Computed values

[PBE] LaRhGe₃ (lanthanum rhodium germanide) (I4mm): cell parameter a = 4.462 angstrom, c = 10.17 angstrom, theoretical density = 7.543 g/cc, ⟨dNN⟩ = 2.605 angstrom, shortest nearest-neighbor distance = 2.421 angstrom; vs measured: a = 4.423 Å (single crystal, 300 K, single-crystal X-ray diffraction)
[PBEsol] Hf₂Nb₂CN₃ (Pm), Pb substitutional on Nb (PbNb) (next to 2 C and 4 N), 1 in 8: cell parameter a = 5.547 angstrom, length of lattice vector b = 3.199 angstrom, c = 5.510 angstrom, average nearest-neighbor distance at the 6-coordinate dopant site = 2.400 angstrom, atomic volume change ΔΩ/Ω0 = 3.355 %
[r2SCAN] Cd₃SSe₂ (Cm), Br substitutional on Se (BrSe) (site 2 of 4), 12.5% Br: cell parameter a = 15.96 angstrom, length of lattice vector b = 4.304 angstrom, c = 10.29 angstrom, average nearest-neighbor distance at the 4-coordinate dopant site = 2.886 angstrom, atomic volume change ΔΩ/Ω0 = 2.611 %
[PBE] intermetallic Ti₃Rh₅ (Pbam), Hf substitutional on Ti (HfTi) (12-fold site), 8.33% Hf: cell parameter a = 5.430 angstrom, length of lattice vector b = 10.54 angstrom, c = 4.129 angstrom, average nearest-neighbor distance at the 12-coordinate dopant site = 2.826 angstrom, atomic volume change ΔΩ/Ω0 = 0.970 %
[PBEsol] WC-type vanadium monocarbide: cell parameter a = 2.806 angstrom, c = 2.654 angstrom, theoretical density = 5.778 g/cc, ⟨dNN⟩ = 2.094 angstrom, shortest nearest-neighbor distance = 2.094 angstrom; vs measured: VC (face-centred cubic, Fm-3m): density 5.77 g/cm³
[PBE] Nb2C (P-3m1), Ta substituting for Nb, 1 in 18: cell parameter a = 3.134 angstrom, c = 4.986 angstrom, average nearest-neighbor distance at the 3-coordinate dopant site = 2.195 angstrom, atomic volume change ΔΩ/Ω0 = -0.060 %
[PBE] intermetallic AgAl (P6̄m2): cell parameter a = 2.978 angstrom, c = 4.408 angstrom
[PBEsol] baddeleyite-type TaNO, C substitutional on N (CN), 1 in 8: cell parameter a = 4.968 angstrom, length of lattice vector b = 5.059 angstrom, c = 5.163 angstrom, average nearest-neighbor distance at the 4-coordinate dopant site = 2.133 angstrom, atomic volume change ΔΩ/Ω0 = 0.596 %
[PBE+D3(BJ)] InGaS2 (R3m): cell parameter a = 3.729 angstrom, c = 23.65 angstrom, theoretical density = 4.348 g/cc, ⟨dNN⟩ = 2.445 angstrom, average spacing between adjacent layers = 7.883 angstrom
[PBE] Cu2O (Cmme), N substituting for O, under +2.4% of biaxial strain in the (110) plane, 1 in 8: cell parameter a = 5.797 angstrom, length of lattice vector b = 6.239 angstrom, c = 4.412 angstrom, average nearest-neighbor distance at the 4-coordinate dopant site = 1.823 angstrom, atomic volume change ΔΩ/Ω0 = -0.680 %
[r2SCAN+rVV10] carbon (Fmmm): cell parameter a = 2.458 angstrom, length of lattice vector b = 4.255 angstrom, c = 6.704 angstrom, theoretical density = 2.276 g/cc, ⟨dNN⟩ = 1.418 angstrom, average spacing between adjacent layers = 3.352 angstrom; vs measured: a = 2.456, b = 4.254, c = 6.696 Å (diffraction, on the paper's own axes); C (phase not stated): density 3.5 g/cm³ (293 K, higher of two allotrope values)
[PBE] intermetallic RhCuAl₄ (I422), Sn substitutional on Al (SnAl), 1 in 16: cell parameter a = 6.083 angstrom, c = 5.073 angstrom, average nearest-neighbor distance at the 15-coordinate dopant site = 3.048 angstrom, atomic volume change ΔΩ/Ω0 = 2.150 %
[r2SCAN] TaTiCN (P4/mmm): cell parameter a = 3.082 angstrom, c = 4.377 angstrom
[r2SCAN] orthorhombic PtSi (Pnma), Sn substituting for Si, 12.5% Sn: cell parameter a = 5.728 angstrom, length of lattice vector b = 3.641 angstrom, c = 6.020 angstrom, average nearest-neighbor distance at the 8-coordinate dopant site = 2.754 angstrom, atomic volume change ΔΩ/Ω0 = 4.096 %
[PBE] tricobalt tetroxide (I4₁/amd) (remark: doubtful): cell parameter a = 5.682 angstrom, c = 8.031 angstrom
[PBE] Ge₂Si (Cm): cell parameter a = 6.933 angstrom, length of lattice vector b = 12.01 angstrom, c = 4.006 angstrom
[PBE] CdHgZnS₃ (cadmium mercury zinc sulfide) (Cm): cell parameter a = 13.57 angstrom, length of lattice vector b = 4.073 angstrom, c = 5.817 angstrom, theoretical density = 5.423 g/cc, ⟨dNN⟩ = 2.434 angstrom, conventional unit cell angle β = 115.3 degrees
[PBEsol] Cd2SeTe (R3m), As substituting for Se, 1 in 7: cell parameter a = 4.422 angstrom, c = 21.98 angstrom, average nearest-neighbor distance at the 4-coordinate dopant site = 2.573 angstrom, atomic volume change ΔΩ/Ω0 = -0.453 %
[PBE] SnGeSb₂Te₅ (Cm): cell parameter a = 13.90 angstrom, length of lattice vector b = 6.212 angstrom, c = 9.809 angstrom, theoretical density = 5.913 g/cc, ⟨dNN⟩ = 2.904 angstrom, conventional unit cell angle β = 134.6 degrees; vs measured: SnGeSb2Te5 (trigonal, P-3m1): density 6.46 g/cm³ (X-ray density)
[PBE+D3(BJ)] HfSn2S5Se (P3m1), Br substituting for Se, 1 in 4: cell parameter a = 3.675 angstrom, c = 17.66 angstrom, average nearest-neighbor distance at the 3-coordinate dopant site = 2.860 angstrom, atomic volume change ΔΩ/Ω0 = 0.679 %
[LDA] intermetallic Ni₂In₃, thin (0001)-oriented layer, about 10 Å thick: cell parameter a = 4.303 angstrom, ⟨dNN⟩ = 2.591 angstrom, distance between the outermost atomic planes = 8.833 angstrom
[PBEsol] Rb2MnF4 (Fmmm), Au substituting for Mn, 1 in 4: cell parameter a = 6.235 angstrom, length of lattice vector b = 6.254 angstrom, c = 13.23 angstrom, average nearest-neighbor distance at the 6-coordinate dopant site = 2.379 angstrom, atomic volume change ΔΩ/Ω0 = 5.852 %
[r2SCAN] CuPt-ordered InGaAs₂, Sn substitutional on Ga (SnGa), 1 in 7: cell parameter a = 4.208 angstrom, c = 20.56 angstrom, average nearest-neighbor distance at the 4-coordinate dopant site = 2.704 angstrom, atomic volume change ΔΩ/Ω0 = 2.576 %
[r2SCAN] Ti₃AlN₄ (titanium aluminum nitride) (P4̄3m): cell parameter a = 4.540 angstrom